Simulation summary

| Crystal | Symmetry | Case | experimental value | Theory | Remark | Result |
|---|---|---|---|---|---|---|
| Ge2Si | I4/mmm | started as MoSi2 type | - | AM05 | - | E_form 0.3 eV/atom |
| RbBe4P3 | R-3m | - | - | DFT (PBEsol) | - | directional harmonic mean hole mass ⟨1/mh*⟩⁻¹ 0.399 m0 |
| In3AuSb4 | P4/mmm | - | - | PET-MAD-S 1.6 (machine-learned potential) | - | bulk modulus B 52 GPa |
| Zr2CoSb | P21/m | - | - | PET-OMat-S (machine-learned potential) | without LO-TO splitting | highest optical phonon frequency at Γ 217 cm-1 |
| Ag2GeSSe2 | Cmc21 | -2.4% biaxial strain in the (001) plane | - | PET-OMAD-S (machine-learned potential) | - | volume per atom 23 Å³ per atom |
| NbSnS2Se2 | R3m | at a pressure of 3 GPa | - | rev-vdW-DF2 | - | volume per atom 21 Å³ per atom |
| Tl3AsSe3 | R3m | +2.25% [1-100] uniaxial strain | unstrained Tl3AsSe3 (R3m): band gap 1.3 eV | WC | - | theoretical band gap 0.4 eV |
| Hf3FeRh2 | P4/mmm | biaxially strained by -1.2% in the (001) plane | - | DFT (PBEsol) | - | N(E) within ~0.2 eV of EF 0.710 states/eV per atom; spin polarization P close to the Fermi level 11.63 %; maximum atom-resolved spin moment 0.238 μB; average in-plane normal stress (+ tensile, − compressive) -2.272 GPa |
| SnMn4Se2Te3 | I-4m2 | - | - | WC | - | N(E) within ~0.2 eV of EF 0.260 states/eV per atom; spin polarization P close to the Fermi level -47.60 %; maximum atom-resolved spin moment 4.757 μB |
| CaNiN | P42/mmc | - | volume 14.98 Å³/atom (diffraction) | DFT-LDA | - | volume per atom 14 Å³ per atom |
| LuLiSn2 | P4/nmm | - | - | hybrid DFT (HSE06) | without LO-TO splitting | highest optical phonon frequency at Γ 379 cm-1 |
| ZrNbC2 | P4/mmm | - | - | MACE-MPA-0 (machine-learned potential) | - | E_form -0.7 eV/atom |
| Bi2Se3 | R-3 | - | Bi2Se3 (tetradymite, R-3m): band gap 0.27 eV (298 K) | hybrid DFT (HSE06) | - | theoretical smallest valence-to-conduction band gap at the same k-point 1.305 eV |
| Ag2AuCu5 | Immm | - | - | DFT (r2SCAN) | - | volume per atom 14 Å³ per atom |
| Zn3Al2S5Se | R3 | biaxially strained by +1% in the (0001) plane | - | DFT (PBEsol) | - | CBM effective mass 0.21 m0 |
| Hg2TlAlCl4 | Cm | - | - | B1WC | - | theoretical smallest valence-to-conduction band gap at the same k-point 2.443 eV |